First-principles data

| formula | symmetry | case | theory | remark | result | experimental value |
|---|---|---|---|---|---|---|
| B27 titanium monosilicide | - | Hf_Ti, 6.25% Hf substitution | DFT-PBE | - | density of electronic states g(E) within roughly 0.4 eV on either side of the Fermi level 0.392 states/eV per atom | - |
| Y3In2AlGa2N8 | Cm | - | DFT-PBE | doubtful: it includes the strain energy of another functional's geometry | mixing energy relative to Y3In2Al3N8 and Y3In2Ga3N8 in the Cm structure -1.899 meV atom⁻¹ | - |
| (001)-oriented tin disulfide surface | No. 227 | 5.2 Å thick | PBE+D3 | - | E_vac − E_CBM 4.55 eV | SnS2 (2H polytype, hexagonal layered, P-3m1): electron affinity 4.16 eV (single crystal, (001) face, 300 K, IPES and XPS secondary electron cut-off) |
| (110)-oriented ScYN2 surface | No. 123 | 4.7 Å thick | PW91 | doubtful: it includes the strain energy of another functional's geometry | surface energy σ 0.87 J/m2 | - |
| AlAgCs2Cl6 | No. 225 | - | DFT-r2SCAN | - | calculated largest eigenvalue gap in the neighborhood of the Fermi level 2.886 eV; calculated HOMO-LUMO gap 2.886 eV | - |
| Cr2I5Cl | - | sheet | WC | doubtful | IP 5.94 eV | - |
| CsI3 | Pnma | - | DFT-PBE | - | length of lattice vector a 11.27 Å; unit-cell edge length b 7.250 Å; cell length c 10.50 Å | a = 11.09, b = 6.86, c = 9.98 Å (diffraction, on the paper's own axes) |
| CrB | Cmcm | (001) surface, 4.3 Å film | DFT-PBEsol | - | total magnetic moment per atom 0.30 Bohr magnetons per atom | - |